lanthanum orthoferrite (LaFeO3) in R-3c by r2SCAN => N(E) within ~0.2 eV of EF 0.210 states/eV per atom, electron spin polarization in an energy window around EF -16.93 %, maximum atom-resolved spin moment 4.099 μ_B; vs lab value: LaFeO3 (Pnma): ordered moment = 3.77 μB (powder, for Fe, time-of-flight neutron diffraction)
YAg2Ga2 in I4/mmm by v2-sregTM => N(E) within ~0.2 eV of EF 0.476 states/eV per atom
Ag1 Al3 Ni1 in Cm, fixed NiAgIr3 cell by rev-vdW-DF2 => N(E) within ~0.2 eV of EF 0.396 states/eV per atom
Cu1 S4 Zn3 in P-43m by r2SCAN => N(E) within ~0.2 eV of EF 0.618 states/eV per atom
Cr1 Hf2 in C2/m by HSE12s => N(E) within ~0.2 eV of EF 0.534 states/eV per atom
Pt7 Sb1 in Fm-3m by LDA => N(E) within ~0.2 eV of EF 1.127 states/eV per atom
Bi1 N6 Nb2 in C2/m by optB88-vdW => N(E) within ~0.2 eV of EF 0.907 states/eV per atom
Au2 Bi1 In1 in P4/mmm by HSE06 (remark: doubtful: the k-mesh, or the interpolation on it, may be too coarse) => N(E) within ~0.2 eV of EF 0.437 states/eV per atom, average vF 9.183 10⁵ m/s
Ru5 W2 in R-3m by PBEsol => N(E) within ~0.2 eV of EF 1.121 states/eV per atom
C4 Mo3 Nb1 in Fmm2 by r2SCAN => N(E) within ~0.2 eV of EF 0.353 states/eV per atom
Au5 Sr1 Zn1 in I-4m2, under an applied pressure of 2.5 GPa by r2SCAN (remark: doubtful) => N(E) within ~0.2 eV of EF 0.357 states/eV per atom
Fe6 Ga1 Si1 in P-6m2 by PBEsol => N(E) within ~0.2 eV of EF 0.827 states/eV per atom, electron spin polarization in an energy window around EF -7.47 %, maximum atom-resolved spin moment 2.062 μ_B, E_MAE (easy axis > 0) -0.005 meV atom⁻¹, uniaxial magnetocrystalline anisotropy constant Ku (positive for easy axis) -0.072 MJ/m³, orbital contribution to the magnetic moment of the most magnetic element 0.051 μ_B
Pt1 Pu1 in R-3m by PBEsol (remark: not the ground state) => N(E) within ~0.2 eV of EF 2.284 states/eV per atom, average vF 2.545 10⁵ m/s, electron spin polarization in an energy window around EF 46.30 %, arithmetic mean of the Voigt and Reuss shear moduli 48.52 GPa, Young's modulus E in the Hill approximation 128.5 GPa, maximum atom-resolved spin moment 3.926 μ_B
Cu5 Pt1 Ta1 Ti1 in Pmm2 by revTPSS => N(E) within ~0.2 eV of EF 0.700 states/eV per atom
Ga1 Ge1 Sc1 Te4, 2D sheet by PBEsol => N(E) within ~0.2 eV of EF 0.402 states/eV per atom
Ni4 Sb1 Zr1 in F-43m, -1.2% biaxial strain parallel to (001) by HSE03 => N(E) within ~0.2 eV of EF 0.136 states/eV per atom, electron spin polarization in an energy window around EF -4.30 %, maximum atom-resolved spin moment 0.458 μ_B
As2 Co1 W1 in P63/mmc by PBEsol => N(E) within ~0.2 eV of EF 0.507 states/eV per atom, arithmetic mean of the Voigt and Reuss shear moduli 106.1 GPa, Young's modulus E in the Hill approximation 270.9 GPa, elastic stiffness c11 293.8 GPa, elastic stiffness c12 135.0 GPa, elastic stiffness c13 153.8 GPa
Co1 Ge2 Hf2 in C2/m, under an applied pressure of 15 GPa by r2SCAN => N(E) within ~0.2 eV of EF 0.476 states/eV per atom
Hf3 Pt1 Sb2 Zr3 in P-62m, +2% biaxial strain parallel to (0001) by PBEsol => N(E) within ~0.2 eV of EF 0.532 states/eV per atom, average in-plane normal stress (+ tensile, − compressive) 4.596 GPa
Co1 Ni3 in P63/mmc, under biaxial strain of +2.4% in the (0001) plane, other dimensions fixed by HISS (remark: doubtful: the run may have ended in a false, metastable or unconverged electronic or spin state) => N(E) within ~0.2 eV of EF 0.273 states/eV per atom, electron spin polarization in an energy window around EF -10.52 %, maximum atom-resolved spin moment 2.114 μ_B; vs lab value: unstrained Co1 Ni3 (Fm-3m): ordered moment = 1.9 μB (for Co, neutron diffraction)
SrAuAs in P-6m2 by LDA => N(E) within ~0.2 eV of EF 0.148 states/eV per atom
Hf2 Nb1 Se2 Te4 in P3m1 by LDA => N(E) within ~0.2 eV of EF 0.649 states/eV per atom
carbon ditelluride (CTe2) in P42/mnm, under an applied pressure of 3 GPa by LDA (remark: doubtful: it relaxed to a cell whose proportions differ from the given one's by over 8%) => N(E) within ~0.2 eV of EF 0.109 states/eV per atom
Cd1 Ge1 Te1 in P3m1 by rVV10 => N(E) within ~0.2 eV of EF 0.328 states/eV per atom, average vF 5.839 10⁵ m/s, arithmetic mean of the Voigt and Reuss shear moduli 14.54 GPa, Young's modulus E in the Hill approximation 36.94 GPa, elastic stiffness c11 49.94 GPa, elastic stiffness c12 7.88 GPa